Q: What does r²SCAN give for In1 Nb1 O4 in F-43m, cubic?
A: The formation energy is -2.30 eV per atom.

Task: estimate the r2SCAN+D3(BJ)-ATM result for Al1 As1 P1 Tl1 in R3m, rhombohedral.
Answer: calculated smallest valence-to-conduction band gap at the same k-point 0.419 eV

Task: estimate the r²SCAN result for Au1 Ir1 Ti4 in P4/mmm, tetragonal (remark: doubtful: the average over energy may be far from the value at the Fermi level itself, and can even change the other way).
Answer: N(E) within ~0.2 eV of E_F 0.452 states/eV per atom

Task: estimate the HLE17 result for Nb1 Rh1 Si1 in F-43m, cubic.
Answer: electron effective mass 0.16 m_0

Q: What does PBEsol give for Al10 Ta1 W1 in P312, trigonal?
A: The mean atomic volume is 15.5 Å³/atom.

Task: estimate the r²SCAN result for ordered Mg0.5Zn0.5S in P3m1, trigonal (+2% uniaxial strain along [1-100]).
Answer: a-axis lattice constant 3.961 Å, c 6.353 Å, ρ_calc 3.000 g/cm^3, average distance from each atom to its closest neighbor 2.368 Å, d_min(S–first shell) 2.338 Å and distance from sulfur to the furthest atom in its first coordination sphere 2.463 Å

Q: What does r²SCAN give for AlB2-type ScB2?
A: The a-axis lattice constant is 3.143 Å, the c is 3.524 Å, the ρ_calc is 3.666 g/cm^3, the average distance from each atom to its closest neighbor is 2.053 Å and the average nearest-neighbor distance around Sc (CN = 12) is 2.530 Å.
In experiments on it, a = 3.148 Å (AlB2 type, X-ray powder diffraction) and the density is 3.667 g/cm³ (X-ray density).

Q: What does HSE06 give for CdSiP2 chalcopyrite (+1% uniaxial strain along [100])?
A: The mean atomic volume is 21.3 Å³/atom.

Task: estimate the HSE06 result for Mg2 S3 Te1 Zn2 in R3m, rhombohedral (-0.75% biaxial strain in the (0001) plane).
Answer: calculated smallest valence-to-conduction band gap at the same k-point 1.201 eV, ΔE vs. the undeformed cell 0.923 meV per atom and average of the two in-plane principal stresses (tension taken as positive) -0.844 GPa

Q: What does HSE06 give for Al3 C1 N2 Zr6 in C2/m, monoclinic?
A: The formation energy is -1.04 eV per atom.

Task: estimate the HSE06 result for Cd3 Ir2 in P-3m1, trigonal.
Answer: N(E) within ~0.2 eV of E_F 0.379 states/eV per atom, shear modulus (VRH average) 37.75 GPa, Hill Young's modulus E_H 102.9 GPa, second-order elastic constant C11 179.5 GPa, second-order elastic constant C12 120.2 GPa and second-order elastic constant C13 62.26 GPa

Q: What does r²SCAN give for O3 Pb1 Sr1 in R-3, rhombohedral?
A: The mean atomic volume is 15.9 Å³/atom.
Experimentally, O3 Pb1 Sr1 (Pnma) has a volume of 14.54 Å³/atom (diffraction).